First-principles data

crystal	symmetry	case	theory	mean atomic volume [Å³ per atom]	experiment
hexagonal Ni-Pd compound Ni3Pd	P63/mmc	-	MEAM (force field)	12	-
hcp Ru	P63/mmc	at 6 GPa	PBEsol	13	Ru (P63/mmc) at ambient pressure: volume = 13.57 Å³/atom (diffraction)
NbNiSi	F-43m	-	PET-OMAD-S (machine-learned potential)	15	-
tetragonal Ru-Ir-Cu-Al compound RuIrCuAl	P4mm	-	SevenNet-l3i5 (machine-learned potential)	14	-
monoclinic strontium gallium arsenide SrGa2As2	P21/c	under biaxial strain of -1% in the (001) plane	PBEsol	23	-
hexagonal W-Mn-Fe compound WMnFe4	P63mc	-	SevenNet-0 (machine-learned potential)	12	-
rhombohedral cesium hexafluoroantimonate	R-3	-	PBEsol	18	volume = 18.62 Å³/atom (diffraction)
monoclinic tantalum zirconium niobium nitride Ta3Zr2NbN3	Cm	under biaxial strain of +1.5% in the (001) plane	r²SCAN	14	-
MgHg3S2Se2	Cm	-	PBEsol	26	-
monoclinic ordered Ta0.5Nb0.5WC2	P2/m	-	PET-OMat-S (machine-learned potential)	11	-
HfTiNb2N4	P2/m	-	LAK	11	-
orthorhombic indium sodium oxide In3Na5O4	Pmm2	+1% strain applied along the [010] axis	PBE	19	-